crystal & space group & system & theory & remark & result & measured \\
\hline
ideal β-cristobalite germanium dioxide & - & - & DFT-HSE06 & - & mean atomic volume 20.7 Å3/atom & GeO2 (P42/mnm): volume 9.22 Å³/atom (diffraction) \\
AgCu$_{3}$S$_{4}$Ti & P$\bar{4}$3m & - & DFT-PBE & - & theoretical density 4.58 g/cm3; decomposition energy ΔE$_{d}$ (compound minus competing phases) -22 meV atom⁻¹; cohesive energy per atom 4.01 eV per atom & - \\
CrKLiO$_{4}$ & P6$_{3}$ & - & DFT-r2SCAN & - & mean atomic volume 15.4 Å3/atom & CrKLiO4 (Pna21): volume 15.01 Å³/atom (diffraction) \\
AuCl$_{2}$Cs & R$\bar{3}$m & - & DFT-PBE & - & mean atomic volume 36.4 Å3/atom & - \\
MgTiF6 & Imma & - & DFT-r2SCAN & - & heat of formation -3.68 eV per atom & - \\
B$_{2}$MgO$_{6}$Ti & R$\bar{3}$ & - & DFT-HSE06 & - & mean atomic volume 9.1 Å3/atom & - \\
AsTlY$_{2}$ & P6$_{3}$/mmc & - & BEEF-vdW & - & magnetization M 0.00 Bohr magnetons per atom & - \\
Co$_{3}$H$_{2}$Ni & P4/mmm & - & r2SCAN+rVV10 & - & heat of formation 0.07 eV per atom & - \\
GaIr$_{3}$Se$_{5}$ & P2$_{1}$ & NM calculation & r2SCAN+rVV10 & - & theoretical density 10.35 g/cm3; cohesive energy per atom 4.78 eV per atom & - \\
Ta3GeC & Cmcm & - & DFT-PBE & - & heat of formation -0.51 eV per atom & - \\
N$_{2}$NbNi & C2/m & - & r2SCAN+rVV10 & - & mean atomic volume 12.1 Å3/atom & - \\
Pd3CuSn8 & Pm-3m & - & DFT-r2SCAN & - & mean atomic volume 22.6 Å3/atom & - \\
O$_{6}$SiTe$_{2}$ & P2$_{1}$/c & - & DFT-PBE & - & heat of formation -1.52 eV per atom & - \\
CCa$_{5}$La$_{4}$ & R3m & - & DFT-PBE & - & mean atomic volume 36.5 Å3/atom & - \\
HNaTe & P2$_{1}$/m & - & DFT-HSE06 & - & calculated minimum vertical gap between the valence and conduction bands 3.02 eV & - \\
Co$_{3}$F$_{8}$ & C2/m & element: Co & r2SCAN+U+V (U and V by linear response) & - & band gap calculated with r²SCAN+U+V 3.40 eV & - \\
β-sodium metavanadate & - & - & DFT-HSE06 & - & calculated bandgap 4.64 eV & NaVO3 (C2/c): band gap 3.1 eV (powder, 295 K, diffuse reflectance) \\
Tm2LuScO6 & R3 & - & DFT-HSE06 & 4f levels left out & calculated bandgap 6.27 eV & - \\
Ag$_{2}$NO$_{3}$ & I$\bar{4}$2m & - & DFT-HSE06 & - & calculated bandgap 2.05 eV & - \\
HfO$_{2}$S$_{2}$Zr & P4mm & - & r2SCAN+rVV10 & - & mean atomic volume 13.5 Å3/atom & - \\
As$_{2}$Cu$_{2}$Y & P4/nmm & - & DFT-r2SCAN & - & mean atomic volume 17.4 Å3/atom & - \\
KOsO2F2 & P4/mbm & - & r2SCAN+rVV10 & - & heat of formation -1.98 eV per atom & - \\
AlF$_{6}$MgNa & Cm & - & DFT-r2SCAN & - & K$_{0}$ 77 GPa & - \\
GeIrSe3 & R-3 & - & vdW-DF3-opt2 & - & theoretical density 7.68 g/cm3; decomposition energy ΔE$_{d}$ (compound minus competing phases) 96 meV atom⁻¹ & - \\